Computed values

When the point defect V$_{\mathrm{Ti}}^{0}$ in HfTiC$_2$ [No. 166] (28-atom cell, from the pure elements) is calculated with GGA-PBEsol, the formation energy is 9.32 eV.

When Mn [No. 225] is calculated with WC (remark: doubtful), the calculated band gap is 0.00 eV. Experimentally, Mn (P4132) has a band gap of 0 eV (a metal, no gap).

We ran r2SCAN0 on the point defect Zn$_{\mathrm{Hg}}$ in stannite Cu$_2$HgGeS$_4$ [No. 121] (1 in 4) and found that its calculated widest gap near the Fermi level is 2.154 eV and its calculated gap between filled and empty levels is 2.154 eV. Measurements on undoped Cu2HgGeS4 (high-temperature orthorhombic, Pmn21) find a band gap of 1.6 eV.

We ran SevenNet-0+D3(BJ) (machine-learned potential) on the point defect P$_{\mathrm{N}}$ in 3C-AlN (1 in 27) and found that its substitution energy is 4.50 eV.